We ran vdW-DF3-opt2 on mullite-type Bi2Ga4O9 and found that its G_iso is 51.5 GPa, its Young's modulus of a randomly oriented polycrystal is 130 GPa, its isotropic transverse contraction ratio is 0.267, its C11 is 123 GPa, its C12 is 70.2 GPa and its C13 is 55.3 GPa. We ran HSE06+D3 on CsCl-type TmZn and found that its G_iso is 46.6 GPa, its Young's modulus of a randomly oriented polycrystal is 116 GPa, its isotropic transverse contraction ratio is 0.243, its C11 is 112 GPa, its C12 is 56.9 GPa and its C13 is 56.9 GPa. In the lab, TmZn (Pm-3m) shows a shear modulus of 38.1 GPa (single crystal, 300 K, Hill average of measured single-crystal elastic constants), a Young's modulus of 97 GPa (single crystal, 300 K, Hill average of measured single-crystal elastic constants), a Poisson's ratio of 0.27 (single crystal, 300 K, Hill average of measured single-crystal elastic constants), a C11 of 103 GPa (300 K) and a C12 of 55.23 GPa (300 K). When rock-salt EuSe (space group Fm-3m) is calculated with GGA-PBEsol, the G_iso is 36.1 GPa, the Young's modulus of a randomly oriented polycrystal is 87.5 GPa, the isotropic transverse contraction ratio is 0.213, the C11 is 139 GPa, the C12 is 6.9 GPa and the C13 is 6.9 GPa. In experiments on it, the C11 is 116 GPa (cubic, 77 K) and the C12 is 12 GPa (cubic, 77 K). When orthorhombic CsPbBr3 is calculated with vdW-DF2 (remark: it relaxed far from the starting structure), the G_iso is 5.93 GPa, the Young's modulus of a randomly oriented polycrystal is 15.9 GPa, the isotropic transverse contraction ratio is 0.343, the C11 is 27.5 GPa, the C12 is 12.4 GPa and the C13 is 15.8 GPa. In experiments on it, the Young's modulus is 15.8 GPa. When brownmillerite Ca2Fe2O5 is calculated with r2SCAN+rVV10, the G_iso is 59.0 GPa, the Young's modulus of a randomly oriented polycrystal is 155 GPa, the isotropic transverse contraction ratio is 0.317, the C11 is 212 GPa, the C12 is 97.8 GPa and the C13 is 99.3 GPa. When infinite-layer LaNiO2 is calculated with rVV10, the G_iso is 62.5 GPa, the Young's modulus of a randomly oriented polycrystal is 164 GPa, the isotropic transverse contraction ratio is 0.314, the C11 is 283 GPa, the C12 is 131 GPa and the C13 is 69.1 GPa. When chalcopyrite CuAlS2 is calculated with PBE+D3, the G_iso is 35.2 GPa, the Young's modulus of a randomly oriented polycrystal is 93.3 GPa, the isotropic transverse contraction ratio is 0.326, the C11 is 117 GPa, the C12 is 72.6 GPa and the C13 is 75.8 GPa. We ran r2SCAN0 on half-Heusler ZrCoSb (space group F-43m, cubic) and found that its G_iso is 96.3 GPa, its Young's modulus of a randomly oriented polycrystal is 241 GPa, its isotropic transverse contraction ratio is 0.250, its C11 is 326 GPa, its C12 is 77.4 GPa and its C13 is 77.4 GPa. Experiment gives ZrCoSb (F-43m) a Young's modulus of 207 GPa (sound velocities). When beta-PdH is calculated with HSE06+D3, the G_iso is 56.9 GPa, the Young's modulus of a randomly oriented polycrystal is 157 GPa, the isotropic transverse contraction ratio is 0.379, the C11 is 260 GPa, the C12 is 193 GPa and the C13 is 193 GPa. When YAG (Y3Al5O12) (space group Ia-3d) is calculated with RPBE, the G_iso is 97.8 GPa, the Young's modulus of a randomly oriented polycrystal is 243 GPa, the isotropic transverse contraction ratio is 0.242, the C11 is 280 GPa, the C12 is 95.0 GPa and the C13 is 95.0 GPa. Experimentally, it has a shear modulus of 113 GPa, a Young's modulus of 283 GPa (garnet), a Poisson's ratio of 0.246 (ceramic), a C11 of 332 GPa (garnet, single crystal) and a C12 of 106.4 GPa (cubic, single crystal, 298 K). When rock-salt YS (space group Fm-3m, cubic) is calculated with BEEF-vdW, the G_iso is 42.3 GPa, the Young's modulus of a randomly oriented polycrystal is 110 GPa, the isotropic transverse contraction ratio is 0.302, the C11 is 227 GPa, the C12 is 25.7 GPa and the C13 is 25.7 GPa. When it is measured, the shear modulus is 48.88 GPa (NaCl type, polycrystal), the Young's modulus is 125.5 GPa (single crystal, isotropic average of ultrasonic single-crystal elastic constants), the Poisson's ratio is 0.284 (NaCl type, polycrystal), the C11 is 250 GPa and the C12 is 20 GPa. We ran vdW-DF2 on TlCl (space group Pm-3m, cubic) and found that its G_iso is 8.19 GPa, its Young's modulus of a randomly oriented polycrystal is 22.0 GPa, its isotropic transverse contraction ratio is 0.344, its C11 is 41.5 GPa, its C12 is 14.5 GPa and its C13 is 14.5 GPa. Measurements on it find a shear modulus of 9.43 GPa (CsCl type, 298 K, Hill average from single-crystal constants, ultrasonic pulse), a Young's modulus of 24 GPa, a Poisson's ratio of 0.33, a C11 of 40.1 GPa (single crystal) and a C12 of 15.5 GPa (single crystal).